First-principles data

| Formula | Space group | Case | Theory | Remark | Result | measured |
|---|---|---|---|---|---|---|
| β-thallium(I) orthovanadate | Imm2, no. 44 | - | DFT-HSE06 | - | total magnetic moment per atom 0.00 μB/atom | - |
| F24In7MgSi4 | P-43m, no. 215 | - | PBE0 | - | computed energy band gap 2.57 eV | - |
| potassium triniobate (KNb3O8) | P21/m, no. 11 | - | DFT-r2SCAN | - | atomic volume 15.4 Å3/atom | KNb3O8 (Cmcm): volume = 14.91 Å³/atom (diffraction) |
| molybdenite (molybdenum(IV) sulfide) | P63/mmc, no. 194 | - | DFT-HSE06 | - | computed energy band gap 1.44 eV | - |
| MgIn2Se4 | R-3m | - | r²SCAN+rVV10 | - | bulk modulus B 34 GPa | - |
| Cu2CdSiSeS3 | Cm | (001) surface | r²SCAN+rVV10 | - | depth of the conduction band minimum below the vacuum level in semilocal DFT 3.71 eV; ionisation energy I at the semilocal level 4.98 eV | - |
| PtSSi | Pca21, no. 29 | neutral missing S atom, sulfur-rich environment | DFT-HSE06 | - | E_form 3.67 eV | - |
| MoO(PO4) | P4/n | - | r²SCAN+U+rVV10 | the magnetic order is undecided | max. atomic moment 0.43 μ_B; μ0M 0.15 T; FM stabilisation energy against the most favourable competing order 0.0 meV per magnetic atom | - |
| Ta3Ru5B2 | P4/mbm | (100) surface | r²SCAN+rVV10 | - | surface energy 3.50 J/m² | - |
| Sb2Sr | P21/m, no. 11 | - | r²SCAN+rVV10 | - | density ρ 5.76 g cm⁻³; E_compound − E_competing phases -9 meV per atom; energy of cohesion 3.33 eV/atom; density of states at the Fermi energy 0.03 per eV per atom | - |
| Au8CrO4(AsO4)7 | C2 | - | DFT-r2SCAN | - | atomic volume 15.6 Å3/atom | - |
| In2OSr6 | Fm-3m, no. 225 | (110)-oriented surface | DFT-r2SCAN | - | r2SCAN energy change on adsorption of N2 without dissociation -2.11 eV | - |
| RbK3Li12Si4O16 | I4/m | - | DFT-PBEsol | - | density ρ 2.76 g cm⁻³ | - |
| CaFe2I8 | C2/m, no. 12 | - | DFT-r2SCAN | - | formation energy per atom -0.75 eV/atom | - |
| chalcopyrite BeP2Sn | - | Si substitutional on P | the study of a defect (r²SCAN, against HSE06's band edges) | - | defect formation energy at mid-gap under the most favorable growth conditions 1.89 eV | - |
| lutetium tungstate (Lu2W3O12) | Pbcn, no. 60 | compare: mixture | LDA against the same mixture relaxed again | - | formation energy with respect to competing phases (LDA) 92 meV per atom | - |
| GaS3Si | P-31m, no. 162 | - | r²SCAN+rVV10 | - | bulk modulus B 41 GPa | - |
| Cd2S3Zn | Cc, no. 9 | - | DD-RSH-CAM with spin-orbit coupling | - | computed difference between the lowest direct and fundamental band gaps (E_dir − Eg) in DD-RSH-CAM 0.00 eV | - |
| Al3NiY | Pnma, no. 62 | - | DFT-r2SCAN | - | r2SCAN-calculated carbon adsorption energy ΔE_C 1.44 eV | - |
| As2Te4Zr5 | C2/m, no. 12 | - | r²SCAN+rVV10 | - | density ρ 6.79 g cm⁻³; E_compound − E_competing phases -6 meV per atom; energy of cohesion 5.35 eV/atom; density of states at the Fermi energy 0.61 per eV per atom | - |
| C3TaTi2 | Immm, no. 71 | - | r²SCAN, at 300 K with vibrations | - | phonon-corrected volume V at room temperature from the r2SCAN meta-GGA 10.58 Å3/atom | - |
| EuB2O4 | Pbcn | - | DFT-r2SCAN | - | atomic volume 12.2 Å3/atom | volume = 12.34 Å³/atom (diffraction) |
| half-Heusler ZrNiSn | F-43m | - | the study of doping limits (r²SCAN, against HSE06's band edges) | - | depth of the n-type pinning level below the bottom of the conduction band -1.02 eV; p-type Fermi level limit above Ev -0.47 eV | - |
| Ba5Sb2O2 | P4/mmm | - | evGW0 from r²SCAN | - | lowest direct quasiparticle bandgap at the evGW₀ level 1.36 eV | - |
| AsErORu | P4/nmm, no. 129 | neutral missing O atom, oxygen-rich environment | DFT-r2SCAN | - | E_form 6.14 eV | - |
| Ge2Sc3 | P4/mbm, no. 127 | (211)-oriented surface | RPBE | - | energy of nitrogen adsorption with the revised Perdew–Burke–Ernzerhof (RPBE) functional -2.75 eV | - |
| CaO7Ti2Zr | P-1, no. 2 | - | DFT-r2SCAN | - | depth of the electron polaron state below the conduction band minimum 1.34 eV; energy gain on self-trapping of an excess electron 0.58 eV; EST (electron localised on a metal or metalloid) 0.58 eV | - |
| Ag2CdSnTe4 | I-4, no. 82 | - | DFT-HSE06 | - | computed energy band gap 0.81 eV | - |
| orthorhombic NiGe | Pnma | - | DFT-r2SCAN | - | net transport spin polarization along the majority-spin direction 0.00 %; minimum plasma frequency over all directions 4.77 eV; highest Drude plasma frequency along any direction 5.48 eV; resistivity–mean free path product 13.5 10⁻¹⁶ Ω m²; resistivity–mean free path product along the most favorable axis 11.9 10⁻¹⁶ Ω m²; resistivity–mean free path product along the least favorable axis 16.6 10⁻¹⁶ Ω m² | - |
| In4Se3S2 | C2/m | - | r²SCAN+rVV10 | - | density ρ 5.76 g cm⁻³; E_compound − E_competing phases 57 meV per atom; energy of cohesion 3.41 eV/atom; density of states at the Fermi energy 0.22 per eV per atom | - |
| Be15MoO16 | Cm, no. 8 | (010)-oriented surface | DFT-r2SCAN | - | surface energy 0.94 J/m² | - |
| Ti2Si | I4/mcm | (112) surface | DFT-PBEsol | - | WF 3.76 eV | - |